{"compound": "orthorhombic ordered In0.5Ga0.5As", "space_group": "Pmn2_1, orthorhombic", "system": "(100) facet, 4.2 Å film", "method": "LAK", "calculated smallest direct gap [eV]": 1.963, "observed": "In0.5Ga0.5As (alloy, F-43m): band gap 0.72 eV (polycrystal, 300 K, direct, n = 5e16 to 2.5e18 cm-3, photoconductivity)"}
{"compound": "monoclinic RbAuI3", "space_group": "C2/m, monoclinic", "system": "(100) facet, 11.7 Å film", "method": "PBEsol", "calculated smallest direct gap [eV]": 0.620}
{"compound": "monoclinic In3Se2S", "space_group": "Cm, monoclinic", "system": "sheet, 1 layer", "method": "rev-vdW-DF2", "calculated smallest direct gap [eV]": 1.654}
{"compound": "rhombohedral KSbO3", "space_group": "R-3, rhombohedral", "system": "(11-20) facet, 11.0 Å film", "method": "HSE06", "calculated smallest direct gap [eV]": 3.905}
{"compound": "rhombohedral ordered In0.5Al0.5P0.5As0.5", "space_group": "R3m, rhombohedral", "method": "HSE06@PBE", "calculated smallest direct gap [eV]": 1.972}
{"compound": "AlBN2", "space_group": "P3m1", "method": "PBE0@PBE", "calculated smallest direct gap [eV]": 7.016}
{"compound": "orthorhombic LiP5", "space_group": "Pna2_1, orthorhombic", "system": "(100) facet, 5.2 Å film", "method": "PBE", "calculated smallest direct gap [eV]": 0.738}
{"compound": "zinc blende InP", "space_group": "F-43m, cubic", "method": "PBE0@PBE", "calculated smallest direct gap [eV]": 1.761, "observed": "band gap 1.3 eV (p-type)"}
{"compound": "monoclinic ordered Ga0.75Al0.25P0.5As0.5", "space_group": "Cm, monoclinic", "system": "(010) facet, 9.8 Å film", "method": "HSE06@PBE", "calculated smallest direct gap [eV]": 1.983}
{"compound": "6H-ZnS", "system": "(10-10) facet, 4.4 Å film", "method": "HSE06@PBE", "calculated smallest direct gap [eV]": 1.747, "observed": "bulk ZnS (6H, P63mc): band gap 3.84 eV"}
{"compound": "trigonal CdSnP2", "space_group": "P3m1, trigonal", "system": "(11-20) facet, 6.2 Å film", "method": "PBEsol", "calculated smallest direct gap [eV]": 0.461, "observed": "bulk CdSnP2 (I-42d): band gap 1.17 eV"}
{"compound": "chalcopyrite MgSiAs2", "system": "(110) facet, 4.2 Å film", "method": "r²SCAN", "calculated smallest direct gap [eV]": 1.518, "observed": "bulk MgSiAs2 (I-42d): band gap 1.83 eV"}
{"compound": "monoclinic InSe", "space_group": "C2/m", "method": "PBE0@PBE", "calculated smallest direct gap [eV]": 2.259, "observed": "InSe (rhombohedral, R3m): smallest direct gap 1.35 eV"}
{"compound": "3R-MoSe2", "method": "HSE06@PBE", "calculated smallest direct gap [eV]": 1.929, "observed": "MoSe2 (P63/mmc): smallest direct gap 1.55 eV (single crystal, 300 K, A exciton transition energy, exciton binding not added, piezoreflectance)"}
{"compound": "vacancy-ordered double perovskite Cs2SnCl6", "system": "(110) facet, 14.6 Å film", "method": "HSE06@PBE", "calculated smallest direct gap [eV]": 4.035, "observed": "bulk Cs2SnCl6 (Fm-3m): optical gap 4.66 eV (diffuse reflectance)"}
{"compound": "orthorhombic Ge2N2O", "space_group": "Cmc2_1, orthorhombic", "method": "MS2", "calculated smallest direct gap [eV]": 2.961}
{"compound": "tetragonal Li4NH", "space_group": "I4_1/a, tetragonal", "system": "(001) facet, 4.9 Å film", "method": "PBE0@PBE", "calculated smallest direct gap [eV]": 2.712}
{"compound": "Ga2PAs", "space_group": "P3m1", "system": "(11-20) surface, 9.8 Å film", "method": "HSE06@PBE", "calculated smallest direct gap [eV]": 2.215, "observed": "GaP0.5As0.5 (alloy, F-43m): smallest direct gap 2.04 eV (polycrystal, 1e+17 carriers per cm³, 300 K, electroreflectance)"}
{"compound": "alpha-quartz SiO2", "space_group": "P3221", "system": "(0001) surface, 9.1 Å film", "method": "r2SCAN+D3(BJ)", "calculated smallest direct gap [eV]": 4.364, "observed": "bulk SiO2 (P42/mnm): optical gap 8.75 eV (single crystal, 290 K, optical absorption threshold)"}
{"compound": "orthorhombic ordered WS0.5Se1.5", "space_group": "Pmn2_1, orthorhombic", "system": "sheet, 3 layers", "method": "HSE06@PBE", "calculated smallest direct gap [eV]": 1.564}
{"compound": "orthorhombic Ga3PAs2", "space_group": "Imm2, orthorhombic", "method": "PBE+D3", "calculated smallest direct gap [eV]": 0.977}
{"compound": "InGaSb2", "space_group": "P3m1", "system": "(11-20) surface, 8.9 Å film", "method": "PBE", "calculated smallest direct gap [eV]": 1.206, "observed": "bulk Ga0.5In0.5Sb (alloy, F-43m): band gap 0.43 eV"}
{"compound": "trigonal ordered Ga0.5Al0.5As", "space_group": "P3m1, trigonal", "system": "(11-20) facet, 16.0 Å film", "method": "r²SCAN", "calculated smallest direct gap [eV]": 1.643}
{"compound": "cubic AlN", "space_group": "Fm-3m, cubic", "system": "(110) facet, 21.5 Å film", "method": "HSE06", "calculated smallest direct gap [eV]": 2.491, "observed": "AlN (F-43m): smallest direct gap 5.93 eV (film, spectroscopic ellipsometry)"}
{"compound": "SnSSe", "space_group": "P3m1", "method": "HSE06", "calculated smallest direct gap [eV]": 1.791}
{"compound": "trigonal WSSe", "space_group": "P-3m1, trigonal", "system": "sheet, 4 layers", "method": "vdW-DF-cx", "calculated smallest direct gap [eV]": 1.738, "observed": "WSSe (alloy, P63/mmc): optical gap 1.77 eV (1 layer, micro-photoluminescence peak)"}
{"compound": "orthorhombic ordered In0.8Ga0.2As", "space_group": "Imm2, orthorhombic", "system": "(100) facet, 8.6 Å film", "method": "HSE06+D3(BJ)-ATM", "calculated smallest direct gap [eV]": 1.424, "observed": "In0.8Ga0.2As (alloy, F-43m): band gap 0.51 eV (film, 300 K, direct; epitaxial single crystal on (100) GaAs, n = 1e17-1e18 cm-3, electroreflectance)"}
{"compound": "hexagonal PbBr2", "space_group": "P6_3mc, hexagonal", "system": "sheet, 2 layers", "method": "HSE06@PBE", "calculated smallest direct gap [eV]": 3.600, "observed": "bulk PbBr2 (Pnma): band gap 4.1 eV (8 K, two-photon excitation spectroscopy)"}
{"compound": "rhombohedral Li5NCl2", "space_group": "R-3m, rhombohedral", "system": "(11-20) facet, 5.4 Å film", "method": "r²SCAN", "calculated smallest direct gap [eV]": 1.978}
{"compound": "rhombohedral ordered AlAs0.5Sb0.5", "space_group": "R3m, rhombohedral", "system": "(11-20) facet, 4.2 Å film", "method": "HSE06@PBE", "calculated smallest direct gap [eV]": 2.458}
{"compound": "trigonal CdPbSeTe", "space_group": "P3m1, trigonal", "system": "(11-20) facet, 4.6 Å film", "method": "PBEsol", "calculated smallest direct gap [eV]": 2.213}
{"compound": "cubic ScCoTe", "space_group": "F-43m, cubic", "method": "r²SCAN", "calculated smallest direct gap [eV]": 1.392}